Compound; Space group; System; Method; Remark; Result; experiment
Sr2P2Se6; P21/c; -; r²SCAN+rVV10; -; "D_calc 4.43 g/cc; E_hull (compound itself excluded from the hull) -154 meV atom⁻¹; E_coh 3.86 eV per atom"; -
Ca4Ni2RuC5; C2; -; DFT (r2SCAN); -; "D_calc 3.78 g/cc; E_hull (compound itself excluded from the hull) 36 meV atom⁻¹; E_coh 5.37 eV per atom; total DOS at the Fermi energy 0.22 per eV per atom"; -
LiNO3 (01-18); R-3c; -; r²SCAN+rVV10; -; surface formation energy 0.43 J m-2; -
Ba3Pd2Au3; Cmcm; wavelength: 633, thickness: 10; DFT-PBEsol; -; "plasma energy (minimum over polarisation directions) 2.02 eV; middle principal plasma frequency normalised by the highest 0.93; reflectance at 633 nm 41 %; plasmonic FOM (−Re ε/Im ε) at 633 nm 0.00; L* 70; a* (CIE 1976 L*a*b*) -2"; -
half-Heusler ZrPdSn; -; -; r²SCAN+rVV10 with independent particles and HSE06's gap, at long wavelengths; -; "long-wavelength birefringence in the independent-particle approximation 0.000; long-wavelength refractive index (IPA) 4.19"; -
La3P2Te; P-3m1; -; DFT (r2SCAN); -; volume per atom 29.9 A^3/atom; -
CaLu2Te4; P2/m; -; r²SCAN+rVV10; -; "shear modulus G 26 GPa; modulus of elasticity 64 GPa"; -
Cu2ZnGeTe4 (010); Pmn21; -; DFT (r2SCAN); -; surface formation energy 0.21 J m-2; -
ZrPdSb; Pnma; -; DFT (r2SCAN); -; "root-mean-square Fermi speed ⟨v_F²⟩^(1/2) 3.43 10⁵ m/s; Drude plasma frequency for E ∥ a 2.87 eV; ħω_p,b 2.01 eV; plasma energy along the c direction 2.52 eV"; -
Sc3RuAg2; Cmmm; -; DFT (r2SCAN); -; "D_calc 6.71 g/cc; E_hull (compound itself excluded from the hull) 29 meV atom⁻¹; E_coh 4.42 eV per atom; total DOS at the Fermi energy 0.64 per eV per atom"; -
NiAs-type TiSb; -; -; a learned potential, harmonic, on a structure that the potential relaxed and DFT didn't; -; "lowest Γ-point optical phonon frequency from a machine-learned potential (negative if imaginary) 143 cm-1; highest Γ-point phonon frequency without LO-TO splitting (machine-learning potential) 247 cm-1; minimum phonon frequency over cell-doubling q-points with a machine-learned interatomic potential (negative values denote imaginary frequencies) 35 cm-1; imaginary soft-mode frequency from an ML potential (most negative value, 0 if none) 0 cm-1; phonon ω_max (MLIP) 260 cm-1; ⟨ωph⟩ (ML potential) 170 cm-1"; -
CsZnScS3; Cmcm; -; r²SCAN+rVV10; -; "maximum acousto-optic figure of merit M2 for longitudinal waves 18.76 10⁻¹⁵ s³/kg; maximum n⁷p²/(ρv) for Brillouin scattering 534.8 10⁻⁹ m² s/kg; pressure dependence of the mean index of refraction d⟨n⟩/dP 21.82 10⁻³ per GPa; largest stress-optical coefficient 11.23 per TPa"; -
ScHfN2; R-3m; -; DFT (r2SCAN); -; ΔHf -2.11 eV per atom; -
ordered Mg0.5Cd0.5SiP2; I-4; -; r²SCAN+rVV10; -; ΔHf -0.40 eV per atom; -
Zr3GeO; Cmcm; -; DFT (r2SCAN); -; ΔHf -1.62 eV per atom; -
Gd6C3Cl5; C2/m; -; DFT (r2SCAN); -; volume per atom 22.1 A^3/atom; volume = 22.19 Å³/atom (diffraction)
Sr2Al6O11; Pnnm; -; PBE0; -; magnetic moment per atom 0.00 μB per atom; -
MgAl2SiN4; I-42m; -; r²SCAN+rVV10; -; largest principal value of the r2SCAN BTE lattice thermal conductivity tensor at 300 K 127.81 W/mK; -
TaVC; P3m1; -; r²SCAN+rVV10; -; "photon-energy span of the hyperbolic band 0.00 eV; CIE 1976 a,b chroma 1; L* 77; a* (CIE 1976 L*a*b*) 0.00; b* value 1; plasma energy (minimum over polarisation directions) 2.87 eV"; -
PtSnS; Pca21; -; DFT (r2SCAN); -; "shear modulus G 68 GPa; modulus of elasticity 172 GPa"; -
In3Sn10Bi3 (11-22); P-62m; -; r²SCAN+rVV10; perhaps lowered by a distortion; surface formation energy 0.43 J m-2; -
Hf5NiSb3; P63/mcm; -; Ziman's formula (on r²SCAN's electron-phonon coupling, with PBEsol's spin-orbit correction); -; temperature coefficient of the phonon-limited resistivity at 300 K (r2SCAN, with any spin-orbit correction) 0.350 % per K; -
Mo3Zn3N; Fd-3m; -; hybrid DFT (HSE06); -; magnetic moment per atom 0.05 μB per atom; -
BaSn2 (0001); P-3m1; -; r²SCAN+rVV10; -; vacuum work function 1.70 eV; -